Computed values

## SnVHfS₆ (Cm, no. 8), atomically thin sheet, 2 layers
HSEsol results
magnetic moment per atom: 0.11 μ_B/atom

## In2Te (C2/m), (001) surface, 12.4 Å film
DFT-PBEsol results
remark: doubtful: the cells may differ in a second way, such as a distortion that only some of them made, so their differences needn't come from the stated change
surface energy per unit area: 0.07 J/m^2

## NaLaSe2 (R-3m), (10-10) surface, 12.5 Å film
DFT-HSE06 results
conduction band minimum below the vacuum level: 2.58 eV

## TiCr2 (Fd-3m)
DFT-PBEsol results
density of electronic states g(E) within roughly 0.4 eV on either side of the Fermi level: 0.653 states/eV per atom

## (100) Fe₂NpSi₂ surface (I4/mmm, no. 139), 3.9 Å film
DFT-PBEsol results
calculated bandgap energy: 0.00 eV

## Sr8AuAs5 (I-4), neutral As interstitial, 28-atom cell, from the pure elements
optB86b-vdW results
remark: doubtful: it includes the strain energy of another functional's geometry
E_form: 0.11 eV

## beta-zinc molybdenum oxide, substitutional Br on the O site (2-fold site), 1 in 16
DD-r2SCANH results
calculated maximum bandgap in the neighbourhood of the Fermi energy: 2.806 eV
calculated HOMO-LUMO gap: 2.806 eV
total spin magnetic moment of the cell: 1 μ_B
max. atomic spin moment ms: 0.497 μ_B
experiment: undoped ZnMoO4 (P2/c): band gap 3.17 eV (powder, diffuse reflectance)

## SnGaMg₂Sr₂ (Pmc2₁, no. 26)
DFT-r2SCAN results
average distance d_avg from Ga to the 9 nearest atoms: 3.196 Å

## CdZn₃SSe₂Te (Ima2, no. 46)
MACE-MPA-0 (machine-learned potential) results
B0: 48 GPa

## Mg₃SeS₂ (Pm, no. 6)
DFT-r2SCAN results
ΔEf: -1.59 eV per atom

## Ti₃HfN (Pmn2₁, no. 31), neutral interstitial Hf, 30-atom cell, from the pure elements
DFT-r2SCAN results
E_form: 3.38 eV

## Y2Ir3Ga (P63/mmc), Si substituting for Ga, 1 in 6
DFT-r2SCAN results
unit-cell parameter a: 5.531 Å
unit cell dimension c: 8.033 Å
mean distance between the dopant and its 6 nearest neighbours: 2.512 Å
relative change in volume per atom: -0.483 %

## Ti₂SiGe₃ (C222, no. 21), neutral Ge on the Si site, 36-atom cell, from the pure elements
r2SCAN+rVV10 results
remark: doubtful: it includes the strain energy of another functional's geometry
E_form: 0.11 eV

## (100) MnW₂Ti surface (P4/nmm, no. 129), 4.3 Å film
MACE-MPA-0 (machine-learned potential) results
surface energy per unit area: 2.47 J/m^2

## BiSbOS₂ (Cmc2₁, no. 36)
mBJ results
lowest photon energy hν with α ≥ 10 μm⁻¹: 2.521 eV
reflectivity at 589 nm: 31.10 %
real part of the complex refractive index at 589 nm: 3.516
k (589 nm): 0.138
real part of the complex refractive index at 193 nm: 1.329
k (193 nm): 2.106

## V2Pt3Se5Te5 (Cm), sheet, 2 layers
HSE06+D3(BJ) results
max. atomic spin moment ms: 1.419 μ_B

## ZnCs₂Si (Cmcm, no. 63), neutral vacant Si site, 32-atom cell
DFT-r2SCAN results
calculated HOMO-LUMO gap: 0.079 eV

## Ga₂MgSe₂Te₂ (C2, no. 5), substitutional Li on the Mg site, 1 in 5
DFT (LDA) results
remark: doubtful: it includes the strain energy of another functional's geometry
substitutional energy: 0.85 eV

## ScNa₂SbTe₄ (P2/m, no. 10), substitutional Sn on the Sb site, 1 in 4
PET-OMat-S (machine-learned potential) results
substitutional energy: -0.23 eV

## Fe8Co2Pd4CuNi (I4/mmm)
EAM (force field) results
B0: 150 GPa

## IrSr₂ (Fm3̄m, no. 225)
DFT-r2SCAN results
cell volume per atom: 31.3 Å3/atom

## SnAu₂SrBa (C2, no. 5)
DFT-HSE06 results
remark: doubtful: it includes the strain energy of another functional's geometry
mixing energy relative to Ba₂Au₂Sn and Sr₂Au₂Sn in the Immm structure: 8.778 meV per atom

## Rh₆Ir₂CaSr₃ (R3m, no. 160)
DFT-r2SCAN results
density of electronic states g(E) within roughly 0.4 eV on either side of the Fermi level: 0.953 states/eV per atom
mixing energy relative to Ca₂IrRh₃ and Sr₂IrRh₃ in the R3̄m structure: 2.276 meV per atom

## (110) AlCuIrRu surface (P4mm, no. 99), 10.1 Å film
DFT-r2SCAN results
workfunction: 4.90 eV

## Cd5ZnS2Se4 (P31m), neutral S-on-Cd antisite (next to 1 S and 3 Se), 36-atom cell
DFT-HSE06 results
calculated maximum bandgap in the neighbourhood of the Fermi energy: 1.219 eV
calculated HOMO-LUMO gap: 1.219 eV
total spin magnetic moment of the cell: 2 μ_B
max. atomic spin moment ms: 0.630 μ_B

## (110) SnHfS₃Se surface (Imm2, no. 44), 10.4 Å film
DFT-PBEsol results
calculated bandgap energy: 0.91 eV

## Al₁₂Mn (Im3̄, no. 204), substitutional Pb on the Mn site, 1 in 4
OFR2 results
remark: doubtful: it includes the strain energy of another functional's geometry
substitutional energy: 4.89 eV

## KGaPH (P3m1), As substituting for P, 1 in 9
r2SCANh results
calculated maximum bandgap in the neighbourhood of the Fermi energy: 2.774 eV
calculated HOMO-LUMO gap: 2.774 eV

## NiSb2 (Pa-3), (001) surface, 6.2 Å film
PBEsol+DMFT results
largest local d moment surviving at long times in the paramagnet: 0.031 μ_B
largest instantaneous d-shell magnetic moment: 0.952 μ_B
quasiparticle mass enhancement: 1.096

## NiCu2Si (I-4m2)
MACE-MPA-0 (machine-learned potential) results
B0: 171 GPa

## NiYLa₂ (P4mm, no. 99)
DFT-PBEsol results
remark: without LO-TO splitting
highest Γ-point phonon frequency: 136 cm-1

## lead tetroxide (Pbam, no. 55), substitutional Na on the Pb site (site 1 of 2), 1 in 12
DFT-r2SCAN results
unit-cell parameter a: 6.654 Å
b-axis lattice constant: 10.06 Å
unit cell dimension c: 3.476 Å
mean distance between the dopant and its 6 nearest neighbours: 2.400 Å
relative change in volume per atom: -2.486 %